DFT results

r2SCAN run on tetragonal Nb2Cr2CN (P4mm), (110) slab, 4.3 Å thick (remark: doubtful) finished: E_surf = 2.13 J/m²
PBE run on Si2CN4 (Aea2), (100) surface, 13.8 Å film (remark: doubtful: it includes the strain energy of another functional's geometry) finished: E_surf = 1.21 J/m²
LDA run on hexagonal WS2 (P6_3/mmc), nanosheet, 4-layer finished: conduction band minimum below the vacuum level = 4.35 eV [measured: WS2 (R3m): electron affinity = 3.62 eV (film, 1 layer, inverse photoemission with UPS)]
r2SCAN run on PdNiSi2 (P21/m), (001) surface, 11.7 Å film (remark: doubtful: it includes the strain energy of another functional's geometry) finished: E_surf = 1.80 J/m²
r2SCAN+rVV10 run on TlSe-type TlInS2, (100) slab, 11.6 Å thick finished: ionisation energy = 6.08 eV
r2SCAN run on monoclinic HfTi3N4 (C2/m), neutral Hf antisite on the Ti site (site 1 of 2), 32 atoms per supercell finished: average DOS within approximately ±0.4 eV of the Fermi level = 0.383 states/eV per atom
PBE+D3 run on trigonal GeSi3C3Sn (P3m1), substitutional Ga impurity at the Si site (next to 1 C), 1 in every 12 substituted (remark: doubtful: it includes the strain energy of another functional's geometry) finished: substitution energy = -0.22 eV
PBEsol run on TiMoN (I41md), (110) surface, 4.4 Å film finished: work function Φ = 3.71 eV
HSE06 run on rock-salt PbS, (001) slab, 15.0 Å thick finished: theoretical E_g = 1.39 eV [measured: bulk PbS (NaCl type, Fm-3m): band gap = 0.42 eV]
PET-OMat-S (machine-learned potential) run on hexagonal SnGe (P6_3/mmc), (10-10) slab, 17.8 Å thick finished: E_surf = 0.37 J/m²
PET-OMAD-S+D3(BJ) (machine-learned potential) run on LiGaSe2 (R3m), (11-20) surface, 16.2 Å film finished: E_surf = 0.47 J/m²
PBE run on alpha-CuInSe2, (110) slab, 6.1 Å thick finished: ionisation energy = 4.91 eV [measured: CuInSe2 (I-42d): ionisation energy = 5.65 eV (single crystal, (011) face, photoelectron spectroscopy)]